| crystal | space group | case | theory | result | experiment |
|---|---|---|---|---|---|
| La2MnO4 | I4/mmm | at 16 GPa | GGA-PBEsol | maximum phonon frequency at Γ (simulation cell) 681.5 cm^-1; maximum spin magnetic moment on a single atom 2.337 μB; density of states within about 0.4 eV of the Fermi energy 0.233 states/eV per atom | - |
| PbSe$_2$O$_6$ | P2$_1$/c | - | r²SCAN | maximum phonon frequency at Γ (simulation cell) 833.9 cm^-1 | - |
| Y$_2$ScAg$_3$O$_6$ | C2/m | - | GGA-PBEsol | maximum phonon frequency at Γ (simulation cell) 618.7 cm^-1 | - |
| SrSn$_4$Se$_3$S$_2$ | Immm | - | PET-OMAD-S (machine-learned potential) | maximum phonon frequency at Γ (simulation cell) 214.4 cm^-1 | - |
| Pb$_4$Se$_3$Te | C2/m | - | HSE | maximum phonon frequency at Γ (simulation cell) 134.2 cm^-1 | - |
| BeHg$_3$S$_4$ | P-43m | - | GGA-PBEsol | maximum phonon frequency at Γ (simulation cell) 480.5 cm^-1; isotropic Poisson ratio (VRH) 0.348; v$_L$ (polycrystal) 3.757 km s⁻¹; S-wave velocity of the polycrystalline material 1.812 km s⁻¹; θ$_D$ from elastic constants 216.6 K | - |
| KNa$_2$As | Immm | - | r²SCAN | maximum phonon frequency at Γ (simulation cell) 202.6 cm^-1 | - |
| Bi$_2$AsSe$_2$ | C2/m | - | r²SCAN | maximum phonon frequency at Γ (simulation cell) 248.8 cm^-1 | - |
| KPbF$_3$ | Pmmn | - | r²SCAN | maximum phonon frequency at Γ (simulation cell) 454.0 cm^-1 | - |
| cuprous chromite | Cmcm | uniaxial strain ∥ [100]: +3% | GGA-PBEsol | maximum phonon frequency at Γ (simulation cell) 719.0 cm^-1; maximum spin magnetic moment on a single atom 2.411 μB; energy relative to the unstrained structure 5.907 meV atom⁻¹; uniaxial stress (+ tensile, − compressive) 6.005 GPa | CuCrO2 (R-3m): ordered moment = 2.8 μB (for Cr, give or take 0.2, the largest moment of an elliptical helix, at 5 K, by neutron diffraction, on a single crystal) |
| CdTi$_2$O$_5$ | Cmcm | - | SevenNet-0 (machine-learned potential) | maximum phonon frequency at Γ (simulation cell) 947.6 cm^-1 | - |
| β-lead fluoride | - | - | r²SCAN | maximum phonon frequency at Γ (simulation cell) 330.7 cm^-1 | - |